crystal  symmetry  functional  result  experiment
MgAl2SnN4  I-42m  HSE06  theoretical Eg (direct) 3.38 eV  -
ordered Ba0.6Sr0.4Cl2  R-3m, #166  HSE06  theoretical Eg (direct) 6.74 eV; calculated density 3.34 g cm⁻³; signed distance to the hull of all other phases (positive above) 5 meV atom⁻¹  -
Ruddlesden-Popper Ba2ZrO4  I4/mmm  HSE06  theoretical Eg (direct) 4.78 eV  -
Cu2SrO2  I4_1/amd, #141  HSE06  theoretical Eg (direct) 3.19 eV; theoretical energy gap including spin-orbit interaction 3.14 eV  band gap = 3.2 eV (p-type), band gap = 3.3 eV
CrAlCa2O5  Ima2, #46  HSE06  theoretical Eg (direct) 4.51 eV  -
VCa5O6  C2/m, #12  HSE06  theoretical Eg (direct) 3.23 eV; calculated density 3.68 g cm⁻³; signed distance to the hull of all other phases (positive above) 25 meV atom⁻¹  -
Ga2GeO5  Pnnm, #58  HSE06  theoretical Eg (direct) 4.50 eV; calculated density 4.92 g cm⁻³; signed distance to the hull of all other phases (positive above) -4 meV atom⁻¹  density = 4.98 g/cm³
chalcopyrite ZnSiAs2  -  HSE06  theoretical Eg (direct) 1.74 eV; theoretical energy gap including spin-orbit interaction 1.67 eV  smallest direct gap = 2.13 eV (chalcopyrite, 298 K), band gap = 1.7 eV
CrNaRb2F6  Fm-3m, #225  r2SCAN+U  theoretical Eg (direct) 4.10 eV  -
Bi2Ra3O6  I4/mmm, #139  HSE06  theoretical Eg (direct) 1.86 eV  -
AlAsO3  R-3, #148  HSE06  theoretical Eg (direct) 6.14 eV; calculated density 3.43 g cm⁻³; signed distance to the hull of all other phases (positive above) -6 meV atom⁻¹  -
mohite (SnCu2S3)  -  HSE06  theoretical Eg (direct) 0.59 eV  -
LiCa2C3H  P4/mbm, #127  HSE06  theoretical Eg (direct) 2.36 eV  -
Zn4RuZr  F-43m, #216  r2SCAN  theoretical Eg (direct) 0.42 eV  -
BeCd3Te4  I-42m, #121  HSE06  theoretical Eg (direct) 2.07 eV  -
CaTiTeO6  P312  HSE06  theoretical Eg (direct) 4.59 eV  -
C6H12PN3  R3m  HSE06  theoretical Eg (direct) 5.23 eV  -
Mg3SbN  Pm-3m  r2SCAN  theoretical Eg (direct) 1.35 eV  Mg3SbN (Pm-3m): smallest direct gap = 1.3 eV (film, 295 K, optical absorption onset)
Sn3MnK2O8  R3m, #160  HSE06  theoretical Eg (direct) 2.22 eV; calculated density 4.49 g cm⁻³; signed distance to the hull of all other phases (positive above) 12 meV atom⁻¹  -
Sc2S3  Fddd, #70  HSE06  theoretical Eg (direct) 2.02 eV  band gap = 2.8 eV
spinel Fe2ZnO4  -  HSE06  theoretical Eg (direct) 2.93 eV; calculated density 5.32 g cm⁻³; signed distance to the hull of all other phases (positive above) -4 meV atom⁻¹  smallest direct gap = 2.3 eV (spinel, optical), density = 5.33 g/cm³ (293 K)
BaCaSn  Pnma  r2SCAN+rVV10  theoretical Eg (direct) 0.52 eV  -
RuGa2  Fddd  HSE06  theoretical Eg (direct) 1.50 eV; theoretical energy gap including spin-orbit interaction 0.58 eV  optical gap = 0.85 eV (298 K)
Sr3NaSbO6  R-3c, #167  HSE06  theoretical Eg (direct) 5.04 eV  -